Simulation summary

Experiment gives InNi4Gd (F-43m) a = 7.087 Å (295 K, powder X-ray diffraction). According to DFT (PBEsol), InNi₄Gd (space group F4̄3m, #216) has a density of 9.964 g/cm³, a mean nearest-neighbour (NN) spacing of 2.591 Å, a unit-cell parameter a of 6.965 Å and a mean distance d_avg of the 16 nearest atoms from the Gd site of 2.921 Å.

According to GW (G₀W₀@r2SCAN), Cs2YSbTe4 (space group P2/m) has a computed band gap of 1.91 eV.

According to DFT (PBEsol), ordered In₀.₅Ga₀.₅Bi (space group Pmm2, #25) has a density of 9.314 g/cm³, a mean nearest-neighbour (NN) spacing of 3.052 Å, a unit-cell parameter a of 5.582 Å, a length of lattice vector b of 5.703 Å, a c-axis length of 3.374 Å and a mean distance d_avg of the 6 nearest atoms from the Bi site of 3.166 Å.

According to r2SCAN meta-GGA, Cs4CuBr3 (space group Cmmm) has a highest Gamma-point phonon wavenumber of the calculated cell of 79.44 cm-1.